Computed values

1. KRb4AuO2Te (P4/mmm, no. 123): r2SCAN (remark: doubtful) directionally averaged hole effective mass (harmonic mean) 2.122 mₑ
2. La4Ni3Sb8 (P-4m2, no. 115), neutral vacancy on the Sb sublattice (site 3 of 4), 30 atoms per supercell, pure elements as reference: HSE06 (remark: doubtful: it includes the strain energy of another functional's geometry) energy of formation 2.8 eV
3. MgO (Fm-3m, no. 225), Re at the Mg position, 1/27 substitution: r2SCAN+D3(BJ)-ATM M_tot per cell 1 μB, maximum spin magnetic moment on a single atom 0.610 μB
4. La2PdNi3Ga4 (P-4m2, no. 115), neutral antisite Ni on the La sublattice, supercell of 30 atoms: PBEsol electronic DOS in a window of about ±0.4 eV centered on the Fermi energy 0.678 states/eV per atom
5. Nb2AlC MAX phase (P63/mmc, no. 194): rev-vdW-DF2 electronic DOS in a window of about ±0.4 eV centered on the Fermi energy 0.369 states/eV per atom
6. HfZrFe2Cu (Cc): OFR2 electronic DOS in a window of about ±0.4 eV centered on the Fermi energy 1.057 states/eV per atom
7. MgScZn3 (P21/m), neutral Sc vacancy, 40-atom cell: r2SCAN mean outward NN displacement Δr around the defect -0.078 Å, maximum host-atom displacement 0.221 Å
8. NaAgIn2Te4 (I-42m): LMBJ directionally averaged hole effective mass (harmonic mean) 0.461 mₑ
9. VAu (P21/m), (010) surface, 5.5 Å film: r2SCAN average nearest-neighbor distance ⟨d_NN⟩ 2.437 Å, slab thickness between the outermost nuclei 3.663 Å, closest atom–atom distance 2.133 Å
10. Pd4AuCu (P4/mmm, no. 123), (110)-oriented surface, t_film = 11.7 Å: r2SCAN average nearest-neighbor distance ⟨d_NN⟩ 2.674 Å, slab thickness between the outermost nuclei 10.03 Å, closest atom–atom distance 2.548 Å
11. InSnSe3 (P-31m, no. 162): HSE06+D3 atomic volume 28 A^3/atom
12. BaSc2Pt2 (I4/mmm, no. 139), Mg at the Sc position, 1/10 substitution: PBEsol substitution energy 0.2 eV
13. Cd2OSe (Cmc21, no. 36), (100)-oriented surface, t_film = 3.7 Å: r2SCAN+D3(BJ)-ATM (remark: doubtful: it includes the strain energy of another functional's geometry) surface energy 0.5 J/m²
14. chalcopyrite CdGeAs2 (I-42d): PBEsol computed energy band gap 0.0 eV; vs measured: band gap 0.55 eV (chalcopyrite)
15. CdHgZn5Te7 (R3m, no. 160), neutral vacancy on the Te sublattice (site 7 of 7), supercell of 42 atoms: r2SCAN mean outward NN displacement Δr around the defect -0.009 Å, maximum host-atom displacement 1.147 Å
16. Pt2Pd (I4/mmm, no. 139), neutral vacancy on the Pd sublattice, supercell of 27 atoms: LDA electronic DOS in a window of about ±0.4 eV centered on the Fermi energy 1.534 states/eV per atom
17. Sc6Au5Ag (Cmmm), (010) surface, 7.2 Å film: SevenNet-0 (machine-learned potential) surface energy 0.8 J/m²
18. δ-WC: v2-sregTM electronic DOS in a window of about ±0.4 eV centered on the Fermi energy 0.151 states/eV per atom
19. SrCa5O6 (C2/m): MACE-MPA-0 (machine-learned potential) atomic volume 15 A^3/atom
20. K2N2F (P-1, no. 2), P at the N position, 1/14 substitution: HSE06 substitution energy -0.1 eV
21. SrCo4Ge6 (I-42m, no. 121), (001)-oriented surface, t_film = 12.8 Å: SG4 (remark: doubtful: it includes the strain energy of another functional's geometry) surface energy 1.4 J/m²
22. TaAs (I41md, no. 109): r2SCAN lattice parameter along the a axis 3.438 Å, length of lattice vector c 11.74 Å; vs measured: a = 3.435, c = 11.641 Å (body-centred tetragonal NbAs type, literature crystal structure determination)
23. W (Pm-3n), (311) surface, 5.9 Å film: r2SCAN computed energy band gap 0.0 eV; vs measured: bulk W (β, Pm-3n): band gap 0 eV (a metal, no gap)
24. Mg2CoBr6 (P-31m, no. 162), atomically thin sheet, 1 layer thick: BEEF-vdW net spin moment 0.3 μ_B/atom